Al4 Mn1, (110) slab, ≈9-Å-thick layer, film plane {210} in the underlying cubic frame, outermost Al exchanged for Tl / PBEsol / DOS within ~0.2 eV of E_F 0.554 states/eV per atom / spin polarization around the Fermi energy -12.95 % / maximum site-projected spin moment 1.835 Bohr magnetons
Mo5 V4(100) (I4/mmm, #139), 9.1-Å-thick slab / r²SCAN / electron work function 3.78 eV
La3Rh2In3 (C2/m), (010) surface, 7.2 Å film / PBEsol / electron work function 3.43 eV
Rh2O3(II)-type indium oxide / r²SCAN / volume per atom 12.4 Å³/atom; vs experimental value: In2O3 (R-3c): volume 12.61 Å³/atom (diffraction)